DFT results

crystal  space group  case  experimental value  method  remark  volume [Å³/atom]
Ni (nickel)  Im-3m  -  Ni (Fm-3m): volume 10.94 Å³/atom (diffraction)  SevenNet-l3i5 (machine-learned potential)  -  10.9
PdGe (palladium monogermanide)  P63/mmc  -  PdGe (Pnma): volume 15.75 Å³/atom (diffraction)  DFT-LDA  -  16.2
Ti5Al2C3  R-3m  -  -  PET-OMAD-S (machine-learned potential)  -  12.9
NaLiO  F-43m  -  -  SevenNet-0 (machine-learned potential)  -  11.6
IrCuAl3  P3m1  -  -  GGA-PBE  -  15.7
Cu2PI  P-6m2  at 1.5 GPa  -  PBE+D3(BJ)  -  21.4
Bi2RuFeO6  R3  -  -  MACE-MPA-0 (machine-learned potential)  -  13.0
GeSi2  Cm  +0.8% uniaxial strain along [010]  -  GGA-PBE  -  23.4
Sr2HfTiO6  I4/m  -1.5% biaxial strain in the (001) plane  -  GGA-PBEsol  -  12.4
Ga2NP  P-4m2  -  -  GGA-PBEsol  -  15.4
NbReS2Te2  Pmn21  -1.2% biaxial strain in the (001) plane  -  rev-vdW-DF2  -  21.9
GaAlN2  P3m1  -  -  GGA-PBE  -  11.2
WSSe  P-6m2  -  -  PBE+D3(BJ)  -  18.6
Cd5Se2Te3  I-4m2  at 2 GPa  -  PET-OMat-S (machine-learned potential)  -  32.1
rutile hafnium(IV) oxide  -  +1% uniaxial strain along [110]  unstrained HfO2 (P21/c): volume 11.53 Å³/atom (diffraction)  GGA-PBEsol  -  12.6
Ag (metallic silver)  -  -  volume 16.87 Å³/atom (diffraction)  DFT-LDA  -  16.1
Cu2NiSn  Amm2  -2% biaxial strain in the (001) plane  unstrained Cu2NiSn (Fm-3m): volume 13.26 Å³/atom (diffraction)  PET-OMat-S (machine-learned potential)  -  13.6
dhcp Co  P63/mmc  -  Co (Fm-3m): volume 11.13 Å³/atom (291 K, diffraction)  GGA-PBEsol  -  10.4
GeSi7  R3m  -3% biaxial strain in the (0001) plane  -  PET-OMAD-S (machine-learned potential)  -  19.4
La5MnPb3  P63/mcm  -  -  GGA-PBE  -  32.4
HfTi3Si4  Pm  +1% biaxial strain in the (001) plane  -  r²SCAN  -  15.5
GeSi4C4Sn  Imm2  +1% biaxial strain in the (001) plane  -  GGA-PBE  -  13.3
W2O5 (tungsten(V) oxide)  Cmmm  -  -  rev-vdW-DF2  -  13.1
α-Ga2O3  R-3c  -1.5% biaxial strain in the (11-20) plane  unstrained Ga2O3 (C2/m): volume 10.44 Å³/atom (273 K, diffraction)  GGA-PBE  -  9.9
ZrNbTi2Si4  Pmmm  at 2.5 GPa  -  GGA-PBEsol  -  15.1
LiCaGaAs2  P3m1  -1.2% biaxial strain in the (0001) plane  -  PBE+D3  -  20.7
InGa3O6  R3  +3% biaxial strain in the (0001) plane  -  GFN1-xTB (tight binding)  -  11.5
SnPb3Se2Te2  Pm  -  -  GFN1-xTB (tight binding)  -  27.4
W7Mo  P-4m2  -1% uniaxial strain along [110]  -  PET-MAD-S 1.6 (machine-learned potential)  -  16.1
InBN2  Cmm2  -  -  optB88-vdW  -  14.5
IrPt2NiSi4  Pm  at 8 GPa  -  GGA-PBE  -  13.8
TaVO5  P2/m  +1% biaxial strain in the (001) plane  unstrained TaVO5 (Pnma): volume 16.19 Å³/atom (diffraction)  PET-MAD-S 1.6 (machine-learned potential)  doubtful: it relaxed to a cell whose proportions differ from the given one's by over 8%  15.9